Calculated properties

## hexagonal perovskite rubidium nickel chloride, biaxially strained by -1% in the (0001) plane
HSE06 hybrid DFT results
magnetic moment per atom: 0.40 μ_B/atom

## PtNi$_{3}$SiGe$_{3}$ (Pm), under biaxial strain of -3% in the (001) plane, other dimensions fixed
MACE-MPA-0 (machine-learned potential) results
E$_{strained}$ − E$_{unstrained}$: 29.23 meV atom⁻¹
avg. in-plane stress (+ = tension): -12.07 GPa

## Mo$_{6}$PtAl (Pm$\bar{3}$), +2.25% [111] uniaxial strain, lateral dimensions fixed
DFT (PBEsol) results
DOS within ~0.2 eV of E$_{F}$: 0.553 states/eV per atom
E$_{strained}$ − E$_{unstrained}$: 8.636 meV atom⁻¹
uniaxial stress (tension positive): 8.309 GPa

## MoSTe (P-3m1), -3% biaxial strain in the (0001) plane
DFT-LDA results
remark: doubtful: the gap is so narrow that the bands may be crossed or inverted
theoretical band gap: 0.04 eV

## GeSe$_{2}$ (germanium diselenide) (I$\bar{4}$2d), uniaxial strain ∥ [001]: +4.5%
DFT-LDA results
remark: doubtful: it relaxed to a cell whose proportions differ from the given one's by over 8%
E$_{strained}$ − E$_{unstrained}$: 2.546 meV atom⁻¹
uniaxial stress (tension positive): 0.889 GPa

## LiCuMn$_{4}$S$_{8}$ (F$\bar{4}$3m)
DFT (PBE) results
magnetic moment per atom: 0.72 μ_B/atom

## V$_{4}$MoN$_{5}$ (R$\bar{3}$m)
GFN1-xTB (tight binding) results
remark: doubtful: it relaxed to a cell whose proportions differ from the given one's by over 8%
minimum optical phonon frequency ω$_{min}$ at the Γ point (imaginary modes negative): 77.87 cm⁻¹

## γ-silicon nitride
r2SCAN+D4 results
theoretical band gap: 4.06 eV
lab value: band gap 4.8 eV (cubic spinel, powder, soft X-ray absorption and emission spectroscopy)

## In$_{2}$Te$_{5}$ (diindium pentatelluride) (I4/m), uniaxial strain ∥ [001]: +1.5%
DFT (PBEsol) results
E$_{strained}$ − E$_{unstrained}$: 1.156 meV atom⁻¹
uniaxial stress (tension positive): 0.747 GPa

## Ta2Al3C4 (P63/mmc), at 10 GPa
PET-OMat-S (machine-learned potential) results
volume: 10.8 Å³/atom

## ordered Cd$_{0.25}$Zn$_{0.75}$S$_{0.75}$Se$_{0.25}$ (R3m), biaxially strained by +2% in the (0001) plane
DFT (PBEsol) results
strain perpendicular to the (0001) plane: -1.444 %

## RuNi$_{3}$Si$_{2}$ (P$\bar{3}$m1)
WC results
DOS within ~0.2 eV of E$_{F}$: 0.592 states/eV per atom

## TiSi$_{2}$C$_{3}$ (P6$_{3}$mc)
DFT (PBEsol) results
minimum optical phonon frequency ω$_{min}$ at the Γ point (imaginary modes negative): 53.19 cm⁻¹

## NiCu3 (Cmmm), at 3 GPa
AM05 results
theoretical band gap: 0.00 eV
lab value: Cu0.75Ni0.25 (alloy, Fm-3m) at ambient pressure: band gap 0 eV (metallic, no gap)

## cubic GeTe (Fm-3m), -3% biaxial strain in the (001) plane
DFT (PBE) results
remark: doubtful
E$_{strained}$ − E$_{unstrained}$: 24.92 meV atom⁻¹

## ordered TiGe$_{0.25}$Si$_{1.75}$ (C2), uniaxial strain ∥ [001]: +2.4%
DFT (PBE) results
cell parameter a: 4.811 Å
cell length b: 8.289 Å
unit-cell parameter c: 8.812 Å
crystal density: 4.354 g/cm3
average nearest-neighbor distance ⟨d$_{NN}$⟩: 2.582 Å
shortest Ge–neighbor distance in the first coordination shell: 2.628 Å

## BaAl$_{2}$SnO$_{6}$ (P4/mmm), pressurized to 8 GPa
DFT (PBEsol) results
cell parameter a: 3.746 Å
unit-cell parameter c: 7.288 Å
crystal density: 6.593 g/cm3
average nearest-neighbor distance ⟨d$_{NN}$⟩: 1.983 Å
shortest Sn–neighbor distance in the first coordination shell: 2.463 Å
maximum distance from Sn to its first-shell neighbors: 2.649 Å

## MnFe$_{5}$Ni$_{6}$ (P4/mmm), biaxially strained by -1% in the (001) plane
MEAM (force field) results
volume: 11.4 Å³/atom

## W (tungsten)
rSCAN results
C$_{44}$: 149.6 GPa
Poisson's ratio ν$_{H}$ in the Hill approximation: 0.290
polycrystalline longitudinal sound velocity: 5.267 km/s
isotropic aggregate V$_{S}$: 2.866 km/s
Debye temperature from elastic constants: 378.1 K
lab value: C44 152.7 GPa (single crystal, 293 K, ultrasonic), Poisson's ratio 0.28 (wire), longitudinal speed of sound 5410 m/s, or 5.41 km/s (polycrystal, drawn), transverse speed of sound 2.89 km/s (ultrasonic), Debye temperature 400 K (compiled low-temperature limit)

## Ru$_{3}$Ge (Pm$\bar{3}$m)
DFT-LDA results
volume: 13.4 Å³/atom

## VNbN2 (P3m1), at 10 GPa
MACE-MPA-0 (machine-learned potential) results
volume: 11.0 Å³/atom

## SnAs$_{2}$S$_{2}$Te$_{2}$ (I$\bar{4}$m2)
r2SCAN meta-GGA results
DOS within ~0.2 eV of E$_{F}$: 0.576 states/eV per atom

## NbWS4 (Cm), +2% biaxial strain in the (100) plane
r2SCAN+D3(BJ) results
volume: 19.1 Å³/atom

## SiO$_{2}$ (silicon dioxide) (P6$_{2}$22)
r2SCAN meta-GGA results
theoretical min. direct gap: 6.485 eV
lab value: SiO2 (P42/mnm): optical gap 8.75 eV (single crystal, 290 K, optical absorption threshold)

## AlB2-type CrB2 (P6/mmm)
r2SCAN meta-GGA results
remark: not the ground state
DOS within ~0.2 eV of E$_{F}$: 0.413 states/eV per atom
⟨v$_{F}$⟩: 3.786 10⁵ m/s
spin polarization P close to the Fermi level: 57.56 %
maximum local spin moment: 1.982 Bohr magnetons
lab value: ordered moment 0.5 μB (hexagonal C32 (AlB2-type), single crystal, for Cr, neutron scattering)

## InGa3Se2S2 (P3m1), +2.4% biaxial strain in the (10-10) plane
HSE06@PBE results
theoretical band gap: 1.45 eV

## LiRh$_{4}$Au$_{2}$Cd (Pmmm)
PET-OMat-S (machine-learned potential) results
minimum optical phonon frequency ω$_{min}$ at the Γ point (imaginary modes negative): 49.88 cm⁻¹

## SnO (stannous oxide) (Pmn2$_{1}$), under biaxial strain of -3% in the (010) plane, other dimensions fixed
HSE03 results
theoretical band gap: 1.82 eV
lab value: unstrained SnO (P4/nmm): band gap 0.7 eV (indirect, optical absorption)

## fcc calcium (Fm$\bar{3}$m), pressurized to 8 GPa
DFT-LDA results
remark: doubtful
DOS within ~0.2 eV of E$_{F}$: 0.821 states/eV per atom

## ordered Hg$_{0.25}$Zn$_{0.75}$Te (P3m1)
Stillinger-Weber (force field) results
volume: 29.6 Å³/atom

## Li$_{2}$TaVO$_{6}$ (P4/m)
DFT (PBE) results
theoretical min. direct gap: 1.055 eV

## NiAu (R$\bar{3}$m)
MACE-MPA-0 (machine-learned potential) results
volume: 14.8 Å³/atom